Simulation summary

AlCl3 [R-3c] | DFT-LDA | calculated minimum vertical band gap 2.997 eV
BN [Fmm2], -1.2% biaxial strain in the (010) plane | GW (G0W0 from PBE) | calculated minimum vertical band gap 6.344 eV; vs measured: BN (hexagonal (h-BN), P63/mmc): smallest direct gap 6.45 eV (film, doped, 300 K, photocurrent excitation spectroscopy)